compound; space group; functional; a-axis lattice constant [angstrom]; lattice constant b [angstrom]; unit-cell parameter c [angstrom]; mass density [g/cc]; nearest-neighbor distance averaged over all atoms [angstrom]; minimum distance from Ge to its nearest neighbors [angstrom]; expt.
orthorhombic magnesium germanium nitride; #33; DFT (PBE); 5.550; 6.659; 5.223; 4.300; 1.929; 1.870; a = 5.502, b = 6.625, c = 5.184 Å (293 K, powder XRD, on the paper's own axes), density 4.41 g/cm³ (X-ray density, X-ray powder diffraction)